First-principles data

crystal	symmetry	system	method	result	measured
Ca$_2$InPN$_4$	#31	-	DFT (r2SCAN)	calculated band gap E$_g$ 1.3 eV	-
Hf$_2$Mn$_3$Ge(10$\bar{1}$2) slab	#194	-	DFT (r2SCAN)	surface energy γ 2.2 J m-2	-
Ce$_3$GeO$_8$	#121	-	DFT (r2SCAN)	formation energy -3.2 eV per atom	-
YGaS3	Cmcm	-	r²SCAN+rVV10	net magnetization 0.0 μB per atom	-
KNa$_2$CuO$_2$(100) slab	#107	-	DFT (r2SCAN)	surface energy γ 0.5 J m-2	-
BaSrInSbO6	F-43m	-	r²SCAN+rVV10	average volume per atom 14 Å^3/atom	-
X2-Y$_2$SiO$_5$	-	Zn$_{i}$	r²SCAN, against HSE06's band edges	donor CTL below the CB minimum 2.31 eV; acceptor charge transition level referenced to the VBM 5.60 eV; deepest defect level measured from the nearest band edge 2.31 eV	-
C15 LaMg$_2$	-	-	DFT (r2SCAN)	average volume per atom 28 Å^3/atom	volume 28.49 Å³/atom (295 K, diffraction)